At the r2SCAN level, AuBa6RhSr2 (space group Fm-3m, no. 225) shows an Au-site V_zz of 0.00 ×10²¹ V/m².
According to r2SCAN+U, In2MnO6Ti (space group R3, no. 146) has a VB effective density of states at 300 K of 6.8e+19 cm⁻³, a splitting between the top valence band and the next same-spin band of 0.00 eV and an energy distance to the opposite-spin VBM of 1.67 eV.
According to r2SCAN, CP2Y6 (space group P2_1/c, no. 14) has a total magnetic moment per atom of 0.22 μB/atom.
According to r2SCAN+rVV10, ordered SnTe0.5Se1.5 (space group Pmn2_1, no. 31) has a Te-site V_zz of 4.62 ×10²¹ V/m² and an EFG asymmetry parameter η at the Te site of 0.35.
At the r2SCAN level, La2O7Pu2 (space group Fd-3m, no. 227) shows a net magnetization of 0.54 T.
At the r2SCAN level, Mg2Pt9Zn (space group P4/mmm, no. 123) shows a 5d orbital population per Pt atom (occupied states) of 9.1, a centroid of the occupied Pt 5d PDOS (E_F = 0) of -3.34 eV, a 3d orbital population per Zn atom (occupied states) of 10 and a centroid of the occupied Zn 3d PDOS (E_F = 0) of -7.15 eV.
According to r2SCAN+rVV10, Br6KMgTl (space group P-31c, no. 163) has a centre of gravity of the occupied Br 4p states with respect to the top of the valence band of -1.10 eV.
At the r2SCAN level, IrLaPt (space group Imma, no. 74) shows a wavelength of the dip in reflectivity of 400 nm and a reflectance R(λ_dip) of 50 %.
At the r2SCAN level, YPdGa2 (space group Cmcm) shows an ε_1 at 633 nm of -1.5 and an imaginary part of the dielectric function at 633 nm of 18.
At the r2SCAN level, InSr2Zn2 (space group C2/c, no. 15) shows a product of resistivity and electron mean free path along the least favourable axis of 33.9 ×10⁻¹⁶ Ω m².
According to r2SCAN, Cu2HfAl (space group P63/mmc) has an ε_1 at 633 nm of 6.3 and an imaginary part of the dielectric function at 633 nm of 21.
At the r2SCAN+rVV10 level, AgS4Tl2U (space group P2/m, no. 10) shows an opposite-spin valence band edge below the VBM of 0.08 eV and an energy of the other spin channel's band edge above the conduction band minimum of 0.55 eV.
At the r2SCAN shifted to the HSE06 gap level, GeHgO5Sn (space group C2/c, no. 15) shows a refractive index at 26° from [001] at a wavelength of 589 nm of 1.95, a RI at 589 nm (vibration direction 52° from a) of 1.99 and a refractive index along the b axis at 589 nm of 2.08.
At the r2SCAN level, Ag4Ca3Zn2 (space group C2/m, no. 12) shows a wavelength of the dip in reflectivity of 680 nm and a reflectance R(λ_dip) of 69 %.
At the r2SCAN+rVV10 level, K5NaI6 (space group C2/m) shows a DOS effective mass m_d* of the conduction band of 0.33 m_0, an effective density of states for electrons at T = 300 K of 4.8e+18 cm⁻³, an energy offset of the second conduction band from the first of 1.26 eV, a hole effective mass of 2.3 m_0, a hole DOS effective mass of 3.6 m_0 and a VB effective density of states at 300 K of 1.7e+20 cm⁻³.
According to r2SCAN, Cm2AsS (space group R-3m, no. 166) has a largest sphere-integrated spin magnetic moment of 6.76 μB.
According to r2SCAN+rVV10, Cr2Rb5S6 (space group C2/c, no. 15) has a V/N of 32.2 A^3/atom.
According to r2SCAN+rVV10, Ba2MnTe5Zr (space group Cmc2_1, no. 36) has an electron effective mass m* of 0.51 m_0.
According to r2SCAN, RbIrPbH6 (space group P3m1) has an electron effective mass m* of 0.81 m_0.
According to r2SCAN, orthorhombic lanthanum hydroxycarbonate (space group P2_12_12_1, no. 19) has an energy above the hull (EAH) of 0.0 meV/atom, a cohesion energy of 5.96 eV atom⁻¹ and a crystal density of 4.46 g/cm^3.
At the r2SCAN level, Sr2Pd6Ge (space group C2/m) shows a heat of formation of -0.61 eV atom⁻¹.
According to r2SCAN, Ni3Zn5 (space group Cmmm) has a Ni–Zn nearest-neighbor distance of 2.48 Å and a closest Zn–Zn contact distance of 2.53 Å.
According to r2SCAN, Ba4Bi3NaO12 (space group Im-3m, no. 229) has a DOS effective mass m_d* of the conduction band of 0.33 m_0, an effective density of states for electrons at T = 300 K of 4.7e+18 cm⁻³, an energy offset of the second conduction band from the first of 3.45 eV, a hole effective mass of 2.5 m_0, a hole DOS effective mass of 7.0 m_0 and a VB effective density of states at 300 K of 4.6e+20 cm⁻³.
According to r2SCAN, BPt6SiSr2 (space group R-3m, no. 166) has a 400–700 nm absorption cross section per volume of a sphere in water in the small-particle limit of 18 μm²/μm³ and a 700–1350 nm absorption cross section per volume of a sphere in water in the small-particle limit of 4.3 μm²/μm³.
According to r2SCAN, FeNb4Ni (space group P4/mcc, no. 124) has a product of resistivity and electron mean free path along the least favourable axis of 15.2 ×10⁻¹⁶ Ω m² and a spin polarization P of the electric current of 28 %.
According to r2SCAN+U, Au2CoF8 (space group P2_1/c, no. 14) has a heat of formation of -1.53 eV atom⁻¹.
At the GW (G0W0 from r2SCAN) level, As4Ba2In2Sr (space group C2/m, no. 12) shows a theoretical energy gap of 0.85 eV.
According to r2SCAN+rVV10 shifted to the HSE06 gap, potassium tetrabromozincate (space group P2_1/m, no. 11) has a direct-transition absorption onset at α = 1 × 10⁴ cm⁻¹ of 5.03 eV, a theoretical absorption onset relative to the band gap of 0.07 eV, a direct-transition absorption onset at α = 10 × 10⁴ cm⁻¹ of 5.77 eV, a direct optical absorption coefficient α at λ = 589 nm of 0.00 per μm and a theoretical maximum power conversion efficiency of a 0.5 μm thick solar cell from direct absorption of 0.0 %.
According to r2SCAN, Li3PtRh3O8 (space group R-3m) has an effective mass of holes in the a–b plane of 4.7 m_0 and a m*_h,∥c of 7.5 m_0.
When CaAl2S4 (Fddd) is measured, the band gap is 4.63 eV (single crystal, 300 K, optical energy gap). According to r2SCAN, calcium thioaluminate (space group Pnma, no. 62) has a non-SOC r2SCAN band gap of 3.36 eV.
When C6H14AgClN2O4 (P21/m) is measured, the volume is 9.09 Å³/atom (150 K, diffraction). At the r2SCAN+rVV10 level, C6H14AgClN2O4 (space group P2_1/m, no. 11) shows a V/N of 8.6 A^3/atom.
According to r2SCAN, As2Ni6Sr (space group P4/mmm, no. 123) has a heat of formation of -0.33 eV atom⁻¹.